Benchmark for Lu2S3 (R-3c)

Lattice constant c. Calculations give 18.21 Å with DFT (r2SCAN) and 18.02 Å with DFT-PBEsol. Measurements give 18.16 Å (ε, Al2O3 structure) and 18.21 Å (Al2O3 type).

Debye temperature. Calculations give 273 K with r2SCAN, from the elastic constants and 273 K with DFT (r2SCAN). Measurements give 265 K (calorimetric, adiabatic calorimetry) and 266 K (ε, Al2O3 structure).